First-principles data

formula  space group  functional  calculated band gap [eV]  experiment
Tl<sub>2</sub>CeAcS<sub>4</sub>  P2/m, monoclinic  r2SCAN+rVV10  0.89  -
TiAl2I2Br6  C2/m  HSE06  2.98  -
zinc monoarsenide  Cm, monoclinic  HSE06  0.00  ZnAs (Pbca): band gap 0.9 eV (diffuse reflectance)
LiHg<sub>2</sub>Cl<sub>5</sub>  P1, triclinic  r2SCAN+rVV10  2.80  -